DFT results

With MACE-MPA-0 (a learned potential that was trained on PBE), at its own relaxed structure and not DFT's, we obtain for fluorite-type TbO2 (remark: in space group I4/mmm) an E_form of -2.67 eV atom⁻¹. In the lab, it shows a formation enthalpy of -971.5 kJ/mol, or -3.356 eV/atom (298 K).
Calculations on γ-CsPbI3 [Pnma] with HSEsol yield an E_form of -1.11 eV atom⁻¹. Measurements on CsPbI3 (Pnma) find a formation enthalpy of -538.9 kJ/mol (solution calorimetry in DMSO).